Computed values

Compound, Space group, System, Theory, Remark, Result, experiment
AgBC₄N₄, "P4̄3m, no. 215", -, DD-r2SCANH, -, calculated maximum gap around the Fermi energy 8.527 eV; calculated HOMO-LUMO energy gap ΔEHL 8.527 eV, -
clinopyroxene MgGeO3, C2/c, "Si substituting for Ge, 1 in 8", optB86b-vdW, -, calculated maximum gap around the Fermi energy 3.026 eV; calculated HOMO-LUMO energy gap ΔEHL 3.026 eV, "undoped MgGeO3 (Pbca): optical gap = 5.68 eV (polycrystal, 295 K, diffuse reflectance)"
wolframite-type NiMoO₄, "P2/c, no. 13", "Si_{Mo}, on 1 of 4 sublattice sites", HSEsol, not the ground state, calculated maximum gap around the Fermi energy 1.037 eV; calculated HOMO-LUMO energy gap ΔEHL 0.717 eV; cell spin magnetic moment 6 μB; largest local magnetic moment (spin contribution) 1.687 μB, "undoped NiMoO4 (P2/c): band gap = 1.7 eV (polycrystal, 295 K, optical reflectance edge)"
strontium gold arsenide (Sr₈AuAs₅), "I4̄, no. 82", "La_{Sr} (site 2 of 2), on 1 of 16 sublattice sites", r2SCAN0, doubtful, calculated maximum gap around the Fermi energy 1.048 eV, -